First-principles data

Formula & Space group & Case & Method & Volume per atom [Å³ per atom] & measured \\
\hline
Y3Cd2Al7 & R-3m & - & DFT (PBEsol) & 19.8 & - \\
Ti2NbSiGe5 & C2 & at 8 GPa & DFT (r2SCAN) & 14.8 & - \\
tetragonal Ce1 Co1 Ge1 H1 & P4/nmm, #129 & -2.4% biaxial strain in the (110) plane & DFT (r2SCAN) & 14.1 & unstrained Ce1 Co1 Ge1 H1 (P4/nmm): volume = 15.78 Å³/atom (diffraction) \\
orthorhombic Ge3 Ni2 Sc2 & Cmcm, #63 & -0.5% biaxial strain in the (001) plane & DFT (PBEsol) & 15.3 & - \\
trigonal Ga3 S1 Se2 & P3m1, #156 & - & r²SCAN+D3(BJ) & 23.4 & - \\
monoclinic Al4 As8 Ga3 In1 & C2, #5 & at 3 GPa & hybrid DFT (HSE06) & 22.6 & - \\
MgSn5O6 & P4mm & -1% biaxial strain in the (001) plane & MACE-MPA-0+D3(BJ) (machine-learned potential) & 17.7 & - \\
hexagonal NpI$_{3}$ (neptunium triiodide) & P6$_{3}$/m, #176 & - & DFT (r2SCAN) & 39.3 & - \\
tetragonal Co1 Sn4 & P4/nbm, #125 & - & AM05 & 21.5 & - \\
tetragonal Hf2 La2 O5 Se2 & I4/mmm, #139 & +0.75% biaxial strain in the (001) plane & DFT (PBEsol) & 18.2 & - \\
In3GaAs2Sb2 & Amm2 & +2% biaxial strain in the (010) plane & DFT (PBEsol) & 30.7 & - \\
Co2VGeSi2 & P4/mmm & - & MACE-MPA-0 (machine-learned potential) & 11.6 & - \\
monoclinic C3 Ge3 Si4 & Cm, #8 & - & hybrid DFT (HSE06) & 14.2 & - \\
trigonal Cu1 In5 Pd4 & P3m1, #156 & -1% biaxial strain in the (0001) plane & DFT (PBEsol) & 18.0 & - \\
rhombohedral Al2 As5 B2 Sb1 & R3m, #160 & - & PET-OMat-S (machine-learned potential) & 21.0 & - \\
trigonal Co1 Ni2 Si4 Ti2 & P-3m1, #164 & - & DFT (PBEsol) & 13.6 & - \\